Within HSE06 hybrid DFT, CaCo$_2$AsP (I4mm) (remark: doubtful) is found to have a volume of 15.0 Å³/atom.

HfSSe (P6$_3$mc) was studied in SCAN+rVV10, where its volume equals 23.9 Å³/atom.

Within PET-MAD-S 1.6 (machine-learned potential), K$_3$AlF$_6$ (I4/mmm) is found to have a volume of 16.5 Å³/atom.

Fe$_3$CoPt$_4$ (P4/mmm) was studied in EAM (force field), where its volume equals 12.8 Å³/atom.

Sr3PbCu2O6 (P-1) (P-1 order with 39% unlike pairs) was studied in SevenNet-l3i5 (machine-learned potential), where its volume equals 15.0 Å³/atom.

Within PET-OMAD-S (machine-learned potential), MgHg$_2$Zn$_3$Te$_6$ (Cm) is found to have a volume of 31.0 Å³/atom.

Within PET-OMat-S (machine-learned potential), CrPd$_2$ (P2$_1$/m) (-2.4% equibiaxial strain in (001)) is found to have a volume of 14.6 Å³/atom.

ReWCr$_{10}$ (P$\bar{1}$) (+3% equibiaxial strain in (001)) was studied in HSEsol, where its volume equals 12.1 Å³/atom.

Nb$_4$ZnSnC$_2$ (P$\bar{6}$m2) was studied in PET-OMat-S (machine-learned potential), where its volume equals 15.5 Å³/atom.

Within HSE06 hybrid DFT, Ni$_3$Ag$_3$Ga$_2$ (Pmmm) is found to have a volume of 14.0 Å³/atom.

Ta$_5$VCr$_2$ (I4/mmm) (+4.5% equibiaxial strain in (110)) was studied in DFT (PBEsol), where its volume equals 16.2 Å³/atom.

Within DFT-LDA, Hf$_2$ZrO (Cc) is found to have a volume of 16.5 Å³/atom.

Within SCAN+rVV10, HfRuFeGe (F$\bar{4}$3m) is found to have a volume of 13.8 Å³/atom.

Within PBEsol+D3(BJ), MgIn2P2 (P63/mmc) is found to have a volume of 21.5 Å³/atom.

Within MACE-MPA-0 (machine-learned potential), Fe$_4$Co$_5$ (I4/mmm) is found to have a volume of 11.6 Å³/atom.

Experiment gives CuTi (P4/mmm) a volume of 14.08 Å³/atom (diffraction). B2 CuTi (Pm$\bar{3}$m) was studied in DFT (PBEsol), where its volume equals 14.1 Å³/atom.

Measurements on unstrained Ag2CO3 (P21/m) find a volume of 12.57 Å³/atom (diffraction). Ag$_2$CO$_3$ (P2$_1$/m) (+2% axial strain in the [001] direction) was studied in DFT (PBEsol) (remark: doubtful: it relaxed to a cell whose proportions differ from the given one's by over 8%), where its volume equals 12.4 Å³/atom.

Ta$_2$V$_3$N$_5$ (P$\bar{6}$m2) was studied in DFT (PBEsol), where its volume equals 9.3 Å³/atom.

Fe$_5$Pd (P$\bar{3}$m1) was studied in PET-OMat-S (machine-learned potential), where its volume equals 12.3 Å³/atom.

LiAg3 (Pm-3m) was studied in WC, where its volume equals 16.1 Å³/atom.

Experimentally, Ba2NiWO6 (Fm-3m) has a volume of 13.12 Å³/atom (diffraction). Ba$_2$NiWO$_6$ (Fm$\bar{3}$m) was studied in SevenNet-l3i5 (machine-learned potential), where its volume equals 13.8 Å³/atom.

Within MACE-MPA-0+D3(BJ) (machine-learned potential), Mg$_3$Cd$_2$ZnSe$_6$ (P3m1) is found to have a volume of 26.5 Å³/atom.

Within MACE-MPA-0 (machine-learned potential), LaPd (P6$_3$/mmc) is found to have a volume of 27.8 Å³/atom.

Within MACE-MPA-0 (machine-learned potential), BaNdV$_2$O$_5$ (P4/mmm) is found to have a volume of 14.1 Å³/atom.